Simulation summary

| Crystal | Space group | Functional | Remark | Result | expt. |
|---|---|---|---|---|---|
| BCoFe2 | I-4, No. 82 | r2SCAN | - | largest site-resolved magnetic moment 2.64 μB; saturation magnetization 1.92 T; magnitude of the spin polarization at the Fermi level 44 %; min(E_non-FM) − EFM 98 meV per magnetic atom | - |
| Cu2F11K7 | Amm2, No. 38 | r2SCAN | - | largest site-resolved magnetic moment 0.72 μB; saturation magnetization 0.00 T; min(E_non-FM) − EFM -45 meV per magnetic atom | - |
| MnReF6 | R3 | r²SCAN+U | the magnetic order is undecided | largest site-resolved magnetic moment 4.30 μB; saturation magnetization 0.77 T; min(E_non-FM) − EFM 0.0 meV per magnetic atom | - |
| hexagonal FeInO3 | - | PBE | - | largest site-resolved magnetic moment 3.39 μB; saturation magnetization 0.00 T; min(E_non-FM) − EFM -358 meV per magnetic atom | - |
| Ac2CoCrO6 | R-3 | r²SCAN+U | - | largest site-resolved magnetic moment 2.40 μB; saturation magnetization 0.29 T; min(E_non-FM) − EFM 32 meV per magnetic atom | - |
| Co4Fe5Ge3O16 | Pm, No. 6 | r²SCAN+U | - | largest site-resolved magnetic moment 3.91 μB; saturation magnetization 0.00 T; min(E_non-FM) − EFM -69 meV per magnetic atom | - |
| Cd2K2MnS4 | C2/c, No. 15 | r2SCAN | - | largest site-resolved magnetic moment 4.02 μB; saturation magnetization 0.00 T; min(E_non-FM) − EFM -214.1 meV per magnetic atom | - |
| NiO4W | P-421m, No. 113 | r²SCAN+U | - | largest site-resolved magnetic moment 1.68 μB; saturation magnetization 0.00 T; min(E_non-FM) − EFM -1 meV per magnetic atom | NiO4W (P2/c): ordered moment = 2.25 μB (for Ni, by neutron diffraction, on a single crystal) |